{"compound": "TaNb2Mo2Rh", "space_group": "I4mm", "system": "at 16 GPa", "method": "r2SCAN meta-GGA", "atomic volume [Å3/atom]": 15.5}
{"compound": "VTiSiC3", "space_group": "P3m1", "system": "[11-20]–[1-100] shear strain: +1.2%", "method": "DFT (PBEsol)", "wavenumber of the lowest-lying optical phonon at the Brillouin zone centre (negative if imaginary) [cm^-1]": 96.63}
{"compound": "Sr2CuO2Cl", "space_group": "R-3m", "method": "DFT (PBEsol)", "atomic volume [Å3/atom]": 20.9, "measured": "Sr2CuO2Cl (P3121): volume = 21.34 Å³/atom (diffraction)"}
{"compound": "HgCd3Te4", "space_group": "I-42m", "method": "HISS+SOC", "calculated band-gap energy [eV]": 1.08, "measured": "Cd0.75Hg0.25Te (alloy, F-43m): optical gap = 1.03 eV (film, electrodeposited, annealed at 300 C, optical absorption)"}
{"compound": "Ta2S5", "space_group": "Cmmm", "method": "HSE06 hybrid DFT", "calculated band-gap energy [eV]": 0.00}
{"compound": "MgAu2SnTe4", "space_group": "I-4", "method": "rev-vdW-DF2", "formation energy [eV atom⁻¹]": -0.21}
{"compound": "FeAu2Cu", "space_group": "P4/mmm", "method": "r2SCAN+rVV10", "density of electronic states g(E) within roughly 0.2 eV on either side of the Fermi level [states/eV per atom]": 0.502, "Fermi-surface average of v_F [10⁵ m/s]": 6.217, "spin polarisation in the vicinity of the Fermi level [%]": -45.99, "largest single-site spin moment (m_max) [Bohr magnetons]": 3.252}
{"compound": "Hf2N2S", "space_group": "Immm", "method": "WC", "remark": "doubtful: it includes the strain energy of another functional's geometry", "formation energy [eV atom⁻¹]": -1.76}